First-principles data

According to r2SCAN+rVV10, HgGeF6 (#148) has a volume of 12.9 Å^3/atom.
At the DFT-PBE level, Cd2AsCl2 (#14) shows a volume of 27.5 Å^3/atom. In experiments on it, the volume is 25.63 Å³/atom (diffraction).